With HSE, we obtain for ordered Si$_{0.5}$Ge$_{0.5}$ (P4$_{3}$22) (-1.2% uniaxial strain along [001]) a calculated energy gap of 0.83 eV. When Si0.5Ge0.5 (alloy, amorphous) is measured, the optical gap is 1.45 eV (film, hydrogenated a-Si,Ge:H, about 50 at.% Ge, glow discharge, Tauc plot).
Calculations on CsNdSe$_{2}$ (R-3m) with HSE yield a calculated energy gap of 2.59 eV.
Calculations on Pb$_{3}$Zn$_{2}$SeTe$_{4}$ (R3m) with HSE yield a calculated energy gap of 1.13 eV.
Calculations on Ca2MgRh2 (Immm) with HSE yield a calculated energy gap of 0.00 eV.
Calculations on TiTaMnNi (F-43m) (-1% biaxial strain in the (001) plane) with HSE yield a calculated energy gap of 0.00 eV.
Calculations on zinc hexafluorostannate (R-3) (+3% biaxial strain in the (0001) plane) with HSE yield a calculated energy gap of 6.32 eV.
With mBEEF, we obtain for YRhPtPd (Pmmm) a calculated energy gap of 0.00 eV.
Calculations on BaMgGeSe$_{4}$ (P4/nbm) with HSE yield a calculated energy gap of 2.68 eV.
With GGA-PBEsol, we obtain for ScRhTe (F-43m) (+1.5% biaxial strain in the (001) plane) a calculated energy gap of 0.30 eV.
With TASK, we obtain for delafossite CuInO2 (R-3m) a calculated energy gap of 1.26 eV.
With AM05, we obtain for MnAgZnIn (P4mm) (-1.5% uniaxial strain along [110]) a calculated energy gap of 0.00 eV.
Calculations on ScVO4 (I41/a) (on the lattice of LuVO4) with HSE yield a calculated energy gap of 4.06 eV. In experiments on unstrained ScVO4 (I41/amd), the optical gap is 3.49 eV (77 K, lowest band of the luminescence excitation spectrum).
With HSE, we obtain for InSbO4 (P21/c) a calculated energy gap of 2.83 eV.
With DD-RSH-CAM, we obtain for RbIBr2 (R-3m) a calculated energy gap of 4.88 eV.
Calculations on PbSnTe2 (R3m) with revPBE0 yield a calculated energy gap of 1.41 eV.
Calculations on monoclinic Mg3SSeTe (Cm, #8) with HSE yield a calculated energy gap of 2.86 eV.